DFT results

## tetragonal CoTiSb₂O₆ (I4̄2d, #122)
r2SCAN+U results
mean atomic volume: 15.5 A^3/atom

## tetragonal KLiMgCl₄ (I4̄, #82)
r2SCAN+rVV10 results
mean atomic volume: 26.6 A^3/atom

## RbAu2Br7 (P1)
r2SCAN+rVV10 results
mean atomic volume: 31.2 A^3/atom

## tetragonal Sc₂Ir₅GaB₂ (P4/mbm, #127)
DFT-PBE results
mean atomic volume: 13.6 A^3/atom

## tetragonal CaPb₄Se₅ (I4/m, #87)
r2SCAN+rVV10 results
mean atomic volume: 28.5 A^3/atom

## orthorhombic BaZnO₂ (barium zincate) (Pnma, #62)
r2SCANh results
mean atomic volume: 15.8 A^3/atom
experiment: BaZnO2 (P3121): volume = 16.84 Å³/atom (diffraction)

## triclinic Cs₂Tl₄SbF₉ (P1, #1)
r2SCAN+rVV10 results
mean atomic volume: 20.8 A^3/atom

## L-antimony(III) oxyfluoride
r2SCAN+D4 results
mean atomic volume: 16.4 A^3/atom
experiment: volume = 16.62 Å³/atom (diffraction)

## triclinic KFeSi₂O₆ (P1, #1)
r2SCAN+U results
mean atomic volume: 16.2 A^3/atom

## monoclinic BiB₃O₆ (bismuth triborate) (C2, #5)
r2SCAN+rVV10 results
mean atomic volume: 10.8 A^3/atom
experiment: volume = 11.13 Å³/atom (diffraction)

## cubic MnF₂ (manganese(II) fluoride) (Fd3̄m, #227)
DFT-r2SCAN results
mean atomic volume: 31.7 A^3/atom
experiment: MnF2 (P42/mnm): volume = 13.11 Å³/atom (diffraction)

## monoclinic BaPbBr₄ (P2/c, #13)
r2SCAN+rVV10 results
mean atomic volume: 36.3 A^3/atom

## hexagonal VO₂ (vanadium dioxide) (P6̄2c, #190)
r2SCAN+U results
mean atomic volume: 19.4 A^3/atom
experiment: VO2 (P21/c): volume = 9.79 Å³/atom (diffraction)

## CaIn2As2 (P63/mmc)
DFT-r2SCAN results
mean atomic volume: 26.8 A^3/atom

## trigonal Zr₂OsCu₂Al (P3̄m1, #164)
DFT-r2SCAN results
mean atomic volume: 16.0 A^3/atom

## LuYMn2Co8 (P6/mmm)
DFT-r2SCAN results
mean atomic volume: 14.1 A^3/atom